First-principles data

Q: What does mBJ give for orthorhombic ordered Ga0.5Al0.5BN2 (Amm2, no. 38) (remark: doubtful)?
A: The average electron effective mass is 0.59 m₀.

Q: What does HSE06 give for Hf2NiAl3 (R-3m)?
A: The ΔE_f is -0.56 eV per atom.

Q: What does HSE06 give for tetragonal Y3Co2Zn (P4/mmm, no. 123)?
A: The theoretical bandgap energy is 0.00 eV.

Q: What does HSE06 give for tetragonal Ge5Si (I-4m2, no. 119)?
A: The theoretical bandgap energy is 0.99 eV.

Task: estimate the BEEF-vdW result for rhombohedral ordered GaP0.5Sb0.5 (R3m, no. 160) ((0001)-plane biaxial strain: +2.4%).
Answer: average volume per atom 26.6 A^3/atom

Q: What does r2SCAN give for wurtzite InP (P6_3mc, no. 186) ((10-10)-plane biaxial strain: -1.5%)?
A: The length of lattice vector c is 6.741 Å, the mass density is 4.794 g/cm^3, the mean nearest-neighbour (NN) spacing is 2.538 Å, the minimum first-shell coordination distance d_min of In is 2.538 Å, the d_max from In to its first coordination shell is 2.549 Å and the out-of-plane strain ε_⊥ for the (10-10) orientation is 1.110 %.
When InP (P63mc) is measured, a = 4.142, c = 6.801 Å (nanostructure, X-ray diffraction). When unstrained InP (F-43m) is measured, the density is 4.8 g/cm³ (given as specific gravity).

Task: estimate the HSE06+D3(BJ) result for trigonal As2Se3 (P-3m1, no. 164).
Answer: average volume per atom 21.9 A^3/atom
In the lab, As2Se3 (P21/c) shows a volume of 25.62 Å³/atom (diffraction).

Task: estimate the PBEsol result for monoclinic TiSnS2Te2 (C2, no. 5) (remark: without LO-TO splitting).
Answer: highest optical phonon frequency at Γ 434 cm^-1

Q: What does PBEsol give for monoclinic CdGa2Se2Te2 (C2, no. 5)?
A: The min. optical phonon freq. at Γ (imag. as negative) is 51.72 cm^-1.

Q: What does HSE06 give for Ba2SrWO6 (Fm-3m) (on the lattice of Ba2CaWO6) (remark: without LO-TO splitting)?
A: The highest optical phonon frequency at Γ is 929 cm^-1.

Q: What does PBEsol give for orthorhombic PbTi2O5 (Pmmn, no. 59)?
A: The average volume per atom is 13.7 A^3/atom.

Task: estimate the HSE12+SOC result for orthorhombic Bi4S3O4 (Amm2, no. 38).
Answer: theoretical bandgap energy 1.78 eV